As measured, KCoF3 (Pm-3m) has a volume of 13.49 Å³/atom (diffraction). Calculations on cubic potassium cobalt fluoride with r2SCANh yield a V/N of 13 A^3/atom.

When SrClF (P4/nmm) is measured, the volume is 19.74 Å³/atom (diffraction). With optB88-vdW, we obtain for PbFCl-type strontium chlorofluoride a V/N of 20 A^3/atom.

In experiments on GdMnO3 (Pnma), the volume is 11.59 Å³/atom (diffraction). Calculations on GdMnO3 (Pnma) with r2SCAN0 yield a V/N of 11 A^3/atom.

When RuP2 (Pnnm) is measured, the volume is 14.42 Å³/atom (diffraction). With HSE06 hybrid DFT, we obtain for marcasite-type ruthenium diphosphide a V/N of 14 A^3/atom.

Experiment gives KO10V4 (Cmcm) a volume of 13.26 Å³/atom (diffraction). With r2SCAN+D3, we obtain for KO$_{10}$V$_{4}$ (Cmcm) a V/N of 13 A^3/atom.

With GGA-PBEsol, we obtain for In$_{3}$Ru (P4$_{2}$/mnm) a V/N of 22 A^3/atom.

Experimentally, Cr3C2 (Pnma) has a volume of 8.98 Å³/atom (diffraction). Calculations on tongbaite (chrome carbide) with B3LYP yield a V/N of 9 A^3/atom.

Experimentally, MoBr3 (Pmmn) has a volume of 28.70 Å³/atom (298 K, diffraction). With BLYP, we obtain for molybdenum tribromide (Pmmn) (remark: it relaxed far from the starting structure) a V/N of 107 A^3/atom.

Measurements on Co2B (I4/mcm) find a volume of 8.85 Å³/atom (diffraction). Calculations on dicobalt boride (I4/mcm) with DFT-LDA yield a V/N of 8 A^3/atom.

When PbBr2 (Pnma) is measured, the volume is 30.34 Å³/atom (diffraction). With PET-MAD (a learned potential that was trained on r2SCAN), at its own relaxed structure and not DFT's, we obtain for orthorhombic lead(II) bromide a V/N of 32 A^3/atom.

In experiments on Tm2ZnS4 (Pnma), the volume is 23.21 Å³/atom (diffraction). Calculations on Tm2ZnS4 (Pnma) with PBE0 yield a V/N of 23 A^3/atom.

In the lab, MgNb2O6 (Pbcn) shows a volume of 11.31 Å³/atom (diffraction). With BLYP, we obtain for magnesium niobate (Pbcn) a V/N of 12 A^3/atom.

When PbMoO4 (I41/a) is measured, the volume is 14.90 Å³/atom (diffraction). With r2SCAN0, we obtain for wulfenite (PbMoO4) (I41/a) a V/N of 15 A^3/atom.

With GGA-PBEsol, we obtain for CdSiP2 (I-42d) a V/N of 21 A^3/atom.

Measurements on CsLiSO4 (Pnma) find a volume of 16.19 Å³/atom (diffraction). With vdW-DF3-opt2, we obtain for CsLiSO4 (Pnma) a V/N of 16 A^3/atom.

In the lab, Cu2CoSnS4 (I-42m) shows a volume of 19.63 Å³/atom (diffraction). With vdW-DF2, we obtain for Cu2CoSnS4 (I-42m) a V/N of 22 A^3/atom.

In the lab, AuI (P42/ncm) shows a volume of 32.48 Å³/atom (diffraction). With r2SCAN+rVV10, we obtain for AuI (P42/ncm) a V/N of 32 A^3/atom.

Experimentally, CrPt3 (Pm-3m) has a volume of 14.52 Å³/atom (diffraction). With r2SCANh, we obtain for Cu3Au-type CrPt$_{3}$ a V/N of 15 A^3/atom.

As measured, Na2Ti6O13 (C2/m) has a volume of 12.20 Å³/atom (diffraction). With r2SCAN0, we obtain for sodium hexatitanate (C2/m) a V/N of 12 A^3/atom.

In experiments on CoSi2 (Fm-3m), the volume is 12.87 Å³/atom (diffraction). Calculations on fluorite-type CoSi2 (Fm-3m) with PET-OMATPES (a learned potential that was trained on r2SCAN), at its own relaxed structure and not DFT's yield a V/N of 13 A^3/atom.

With HSE06+D3, we obtain for cubic rubidium hexabromotellurate a V/N of 33 A^3/atom.

Experimentally, YCu2 (Imma) has a volume of 18.07 Å³/atom (diffraction). With B3LYP, we obtain for YCu2 (Imma) a V/N of 19 A^3/atom.

Experiment gives FeAl2O4 (Fd-3m) a volume of 9.69 Å³/atom (diffraction). With LAK, we obtain for iron aluminate (Fd$\bar{3}$m) a V/N of 10 A^3/atom.

In the lab, MnAs (Pnma) shows a volume of 16.73 Å³/atom (diffraction). Calculations on alpha-manganese arsenide with RPBE yield a V/N of 17 A^3/atom.

As measured, Nd2Zr2O7 (Fd-3m) has a volume of 13.86 Å³/atom (diffraction). With RPBE, we obtain for Nd2Zr2O7 (Fd-3m) a V/N of 14 A^3/atom.

In experiments on CoSb3 (Im-3), the volume is 23.05 Å³/atom (diffraction). With GGA-PBE, we obtain for cobalt triantimonide (Im$\bar{3}$) a V/N of 24 A^3/atom.

With GGA-PBE, we obtain for Cs$_{2}$F$_{6}$KMn (Fm$\bar{3}$m) a V/N of 19 A^3/atom.

Experiment gives AsS4Tl3 (Pnma) a volume of 27.39 Å³/atom (diffraction). Calculations on fangite (AsS$_{4}$Tl$_{3}$) with PBE+D3 (remark: D3 may have made this false) yield a V/N of 29 A^3/atom.

When NH6AsO4 (I-42d) is measured, the volume is 9.53 Å³/atom (diffraction). With LAK, we obtain for KDP-type ammonium dihydrogen arsenate a V/N of 9 A^3/atom.

In the lab, RuZr (Pm-3m) shows a volume of 17.21 Å³/atom (diffraction). With RPBE, we obtain for B2 RuZr (Pm$\bar{3}$m) a V/N of 18 A^3/atom.

With PBE+U, we obtain for BiMg2VO6 (Pnma) a V/N of 14 A^3/atom.

As measured, Co3S4 (Fd-3m) has a volume of 14.84 Å³/atom (diffraction). Calculations on Co3S4 (Fd-3m) with GGA-PBEsol yield a V/N of 14 A^3/atom.